Computed values

compound  symmetry  expt.  functional  cell volume per atom [A^3/atom]
TaRhP  Pnma, No. 62  -  r²SCAN  14.1
AgFeS2  I-42d  volume 20.62 Å³/atom (diffraction)  r²SCAN  20.8